Calculated properties

crystal, symmetry, system, theory, remark, Cu spin magnetic moment ms [Bohr magnetons], experimental value
Sr2CuO2Br2, I4/mmm, -, HSEsol, -, 0.66, -
CdCuO₆Se₂, "P2₁/c, #14", geometry: r2SCAN, PBEsol with its own U and V, -, 0.72, -
paramelaconite (Cu₄O₃), -, -, vdW-DF-cx, -, 0.39, "ordered moment 0.46 μB (single crystal, for Cu, single-crystal neutron diffraction)"
Ca₂CuO₃, "Immm, #71", -, r²SCANh, -, 0.60, "ordered moment 0.09 μB (quasi one-dimensional corner-sharing Cu-O chain structure, single crystal, for Cu, zero-field muon spin relaxation)"
B₂BaCuO₅, "C2, #5", -, RPBE, -, 0.60, -
BaNd2CuO5, P4/mbm, -, RPBE, 4f moments left out, 0.55, -